YScIn2N4 (Cm), +3% shear strain between [001] and [010] by vdW-DF-cx → calculated bandgap 1.11 eV
tetragonal ordered Sc0.5Al0.5N (P4/mmm, No. 123) by r²SCANh → calculated bandgap 1.81 eV
CdCl2-type CoCl2 by LDA+U → calculated bandgap 2.76 eV [expt.: optical gap = 3.35 eV (single crystal, charge-transfer absorption edge)]
monoclinic ordered In0.25Al0.75P (Pm, No. 6), at 0.5 GPa by PBEsol+D3(BJ) → calculated bandgap 1.44 eV
trigonal NbMoCSi (P3m1, No. 156), ordered P3m1 structure with 57% unlike-atom pairs by LDA → calculated bandgap 0.00 eV
rhombohedral AgCo (R-3m, No. 166) by PBE → calculated bandgap 0.00 eV
monoclinic Ag3In2CoO6 (C2/m, No. 12), in the unit cell of Na3In2CoO6 by r²SCAN (remark: doubtful: the gap is so narrow that the bands may be crossed or inverted) → calculated bandgap 0.06 eV
GaAl2N3 (Cm), Cm order with 44% unlike pairs by HSE03 → calculated bandgap 4.23 eV [expt.: GaAl2N3 (alloy, P63mc): band gap = 4.87 eV (film, optical transmittance and reflectance)]
calcite CaCO3 (R-3c, No. 167) by PBEsol → calculated bandgap 5.03 eV
Ba2ZrTiO6 (P4/mmm) by WC → calculated bandgap 1.82 eV [expt.: Ba2ZrTiO6 (alloy, Pm-3m): band gap = 3.3 eV (diffuse reflectance)]
monoclinic CdHg2Te3 (C2, No. 5), +3% strain along the [100] axis, no transverse cell relaxation by revPBE → calculated bandgap 0.87 eV
orthorhombic Zr3NbN4 (Cmmm, No. 65), strained +3.38% in shear between [001] and [010] by PBEsol → calculated bandgap 0.00 eV